Computed values

Q: What does HSEsol give for B1 Li1 (space group No. 194) (on the lattice of IrB)?
A: The calculated E_g is 0.00 eV.

Task: estimate the HISS result for rutile GeO2.
Answer: calculated E_g 5.08 eV
When it is measured, the band gap is 4.68 eV (rutile).

Q: What does HSE06 give for Ca3 Mg1 O4 (space group No. 215)?
A: The calculated E_g is 4.42 eV.

Q: What does r²SCAN+D3(BJ) give for Al1 As1 Se1 Sn1 (space group No. 156)?
A: The calculated E_g is 0.87 eV.

Q: What does M06-SX give for α-AgGaO2?
A: The calculated E_g is 2.44 eV.
Experiment gives it a band gap of 2.38 eV (α, delafossite).

Q: What does r²SCAN give for Cd1 La1 Y2 (space group No. 25)?
A: The calculated E_g is 0.00 eV.

Task: estimate the HSE06 result for Pd5 Ta1 (space group No. 65) (+2.4% biaxial strain in the (010) plane).
Answer: calculated E_g 0.00 eV

Task: estimate the HSE06+D3 result for beta-GaSe (-0.75% uniaxial strain along [1-100]).
Answer: calculated E_g 2.02 eV
When unstrained GaSe (P63/mmc) is measured, the band gap is 2.0 eV.

Task: estimate the PBEsol result for ordered Mo0.4W0.6C (space group No. 38).
Answer: calculated E_g 0.00 eV

Task: estimate the DD-PBE0 result for ordered In0.5Al0.5N (space group No. 156) (-1% biaxial strain in the (11-20) plane).
Answer: calculated E_g 2.15 eV
Measurements on In0.5Al0.5N (alloy, wurtzite, P63mc) find an optical gap of 2.56 eV (film, sputtered on sapphire, degenerate n-type 10^20-10^21 cm-3, Burstein-Moss shifted).

Task: estimate the MN15-L result for Ba1 O6 Rh1 Si1 (space group No. 149).
Answer: calculated E_g 0.00 eV

Task: estimate the HSE06 result for Co2 Ni1 Pt1 (space group No. 123).
Answer: calculated E_g 0.00 eV

Task: estimate the RS-DDH result for Ruddlesden–Popper Sr3Ti2O7 (space group I4/mmm) (+1.5% shear strain between [100] and [001]).
Answer: calculated E_g 3.82 eV
Measurements on unstrained Sr3Ti2O7 (layered perovskite, I4/mmm) find a band gap of 3.2 eV.

Q: What does HSE12s+SOC give for Pd1 Rh5 (space group No. 123)?
A: The calculated E_g is 0.00 eV.

Q: What does GLLB-SC give for Al1 Ga2 In1 S4 Se2 (space group No. 1) (+2.4% uniaxial strain along [010])?
A: The calculated E_g is 1.78 eV.

Q: What does r²SCANh give for rhombohedral perovskite KNbO3 (+1% biaxial strain in the (0001) plane)?
A: The calculated E_g is 3.59 eV.

Task: estimate the HSE06 result for Ga2 Se2 Te1 (space group No. 166).
Answer: calculated E_g 0.00 eV

Q: What does r²SCAN give for HfSi2C3 (space group Imm2)?
A: The calculated E_g is 0.74 eV.

Task: estimate the HSE06 result for Cl3 Mo1 (space group No. 167).
Answer: calculated E_g 2.54 eV

Q: What does revM11 give for Ba2HfSe4 (space group I4/mmm)?
A: The calculated E_g is 5.72 eV.

Task: estimate the rMS-RPBEl result for AgInTe2 (space group I-42d) (at 1.5 GPa).
Answer: calculated E_g 0.27 eV
In experiments on AgInTe2 (I-42d) at ambient pressure, the band gap is 0.95 eV (photoconductivity).

Task: estimate the TASK result for Al2 Ga1 In1 Sb4 (space group No. 115) (at 1 GPa).
Answer: calculated E_g 1.19 eV

Task: estimate the PBEsol result for Mg2Zn2S3Te (space group Amm2) (-3.6% uniaxial strain along [010], other dimensions held).
Answer: calculated E_g 1.07 eV

Q: What does HSE06 give for η-AuSn4 (space group No. 68) (-3% uniaxial strain along [100])?
A: The calculated E_g is 0.00 eV.

Task: estimate the HSE06 result for Au1 K3 O2 Rb2 Te1 (space group No. 25).
Answer: calculated E_g 2.42 eV

Q: What does sX-LDA give for In2Ga2AlAs5 (space group I-4m2)?
A: The calculated E_g is 0.77 eV.

Task: estimate the GLLB-SC result for As1 Ga1 In2 P2 (space group No. 119) (+1.5% biaxial strain in the (001) plane).
Answer: calculated E_g 0.97 eV

Q: What does PBEsol give for Ga1 In1 P1 Sb1 (space group No. 25) (+1.5% uniaxial strain along [100])?
A: The calculated E_g is 0.00 eV.

Task: estimate the LMBJ result for Al1 Mg2 Na1 S4 (space group No. 121) (+2.4% biaxial strain in the (100) plane, other dimensions held).
Answer: calculated E_g 4.75 eV

Q: What does B3LYP+SOC give for MgCd2HgS4 (space group I-42m) (+1% biaxial strain in the (001) plane, other dimensions held)?
A: The calculated E_g is 2.36 eV.

Task: estimate the HISS result for Co3 Fe2 Mn1 (space group No. 123) (+1.2% biaxial strain in the (110) plane).
Answer: calculated E_g 0.00 eV

Task: estimate the LDA (VWN) result for Cd1 Mg1 O4 Zn2 (space group No. 65) (+2.25% shear strain between [010] and [001]).
Answer: calculated E_g 0.91 eV